ZnSe (P63mc), on the lattice of ZnS
functional: PBE0
calculated band gap: 3.73 eV
experimental value: unstrained ZnSe (wurtzite, P63mc): band gap 2.8 eV (0 K, direct)

trigonal Se (P3221), +1% biaxial strain in the (0001) plane
functional: vdW-DF-cx
volume: 25.7 Å³ per atom
experimental value: unstrained Se (P3221): volume 27.10 Å³/atom (diffraction)

Ba2FeNbO6 (Amm2), spins ferromagnetic
functional: DFT-PBE
density of states within about 0.4 eV of the Fermi level: 0.195 states/eV per atom
spin polarisation near the Fermi level: -44.28 %
largest spin moment on one atom: 3.369 μB

WCu intermetallic (P4/mmm)
functional: DFT-PBE
density of states within about 0.2 eV of the Fermi level: 0.800 states/eV per atom
mean Fermi velocity: 4.863 10⁵ m/s

PbGeP₂ (I4̄2d)
functional: DFT-PBE
volume: 24.9 Å³ per atom

Fe₂CoNi intermetallic (Pmm2), +2.4% shear strain between [001] and [010]
functional: DFT-PBEsol
net moment: 1.73 μB per atom

GeSb2Te4, sheet
functional: PET-MAD-S 1.6 (machine-learned potential)
energy of formation: -0.09 eV per atom

rutile titanium dioxide (P4₂/mnm), at 6 GPa
functional: DFT (LDA)
remark: doubtful
mean electron mass: 0.76 electron masses
experimental value: TiO2 (anatase, I41/amd) at ambient pressure: electron mass 1 m_e (single crystal)

indium gallium aluminum oxide InGa₂AlO₆ (Cm)
functional: DFT-PBEsol
hole mass (harmonic mean over directions): 2.979 m_e

WTiO4 (Cmmm), +3% uniaxial strain along [010], other dimensions held
functional: PET-MAD-S 1.6 (machine-learned potential)
energy relative to the unstrained cell: 13.33 meV/atom
uniaxial stress, positive in tension: 12.58 GPa

CSi₃ (Cmcm)
functional: DFT (LDA)
density of states within about 0.2 eV of the Fermi level: 0.119 states/eV per atom

ordered InAs₀.₇₅Sb₀.₂₅ (Cm), +1.6% uniaxial strain along [100], other dimensions held
functional: DFT-PBEsol
mean distance to the nearest neighbour: 2.672 Å
shortest distance from In to its first shell of neighbours: 2.632 Å
longest distance from In to its first shell of neighbours: 2.831 Å

cobalt chromium iron oxide Co₂CrFe₃O₈ (R3̄m), -1.5% biaxial strain in the (0001) plane
functional: rigid-ion Morse (force field)
energy relative to the unstrained cell: 4.922 meV/atom
mean in-plane stress, positive in tension: -5.170 GPa

Cu3Au-type AuAg₃
functional: WC
energy of formation: -0.04 eV per atom

tin monoxide, 2D slab
functional: HSE06@PBE
ionization potential: 6.01 eV

2H delafossite AlAuO₂
functional: DFT-PBE
energy of formation: -1.89 eV per atom

Hg4S3Se (C2/m)
functional: SevenNet-l3i5 (machine-learned potential)
energy of formation: 0.01 eV per atom

ordered AlAs₀.₅P₀.₅ (P4̄m2)
functional: DFT (LDA)
volume: 21.1 Å³ per atom

La2ScAlO6 (P4/mmm), at 5 GPa
functional: DFT-r2SCAN
change in volume: -2.488 %

magnesium zinc oxide Mg₅ZnO₆ (R3)
functional: r2SCAN+D4
calculated smallest direct gap: 3.553 eV

In₂AgSn intermetallic (P3̄m1), on the lattice of In2CuSn
functional: DFT-PBE
mean distance to the nearest neighbour: 2.952 Å
mean distance from the Ag site to its 6 nearest neighbours: 2.884 Å

HfNbN2 (P-6m2)
functional: DFT-PBE
density: 11.07 g/cm³
mean distance to the nearest neighbour: 2.233 Å
lattice constant a: 3.053 Å
lattice constant c: 5.566 Å
mean distance from the Nb site to its 6 nearest neighbours: 2.221 Å

ordered In₂S₀.₅Se₂.₅, 2D slab
functional: DFT-r2SCAN
calculated smallest direct gap: 0.767 eV

GeSi₂C₂Sn (P3m1), +2.4% biaxial strain in the (0001) plane
functional: DFT-PBEsol
volume: 16.0 Å³ per atom

copper(I) bromide-IV, +1.5% biaxial strain in the (001) plane
functional: PET-OMat-S+D3(BJ) (machine-learned potential)
energy relative to the unstrained cell: 1.507 meV/atom
mean in-plane stress, positive in tension: 0.746 GPa

Fe₂IrAl intermetallic (P4/mmm)
functional: DFT-r2SCAN
calculated band gap: 0.00 eV

GaIn₃Se₂S₂ (P3m1)
functional: PBE+D3(BJ)
mean electron mass: 0.12 electron masses

Ti4Nb3Al9 (P4/mmm)
functional: DFT (LDA)
density of states within about 0.4 eV of the Fermi level: 0.639 states/eV per atom

zinc-blende gallium arsenide
functional: DFT-r2SCAN
remark: without LO-TO splitting
top optical phonon: 265 cm⁻¹
experimental value: highest zone-centre phonon 268.2 cm⁻¹ (far-infrared ellipsometry)

Ge₂SbAuO₅ (P3m1)
functional: rev-vdW-DF2
density of states within about 0.2 eV of the Fermi level: 0.347 states/eV per atom

SrLa2Sn3O9 (P-3m1), at 2.5 GPa
functional: PET-OMat-S (machine-learned potential)
volume: 14.8 Å³ per atom

tin zinc oxide SnZnO₂ (P4mm)
functional: PBE+D3(BJ)
volume: 15.7 Å³ per atom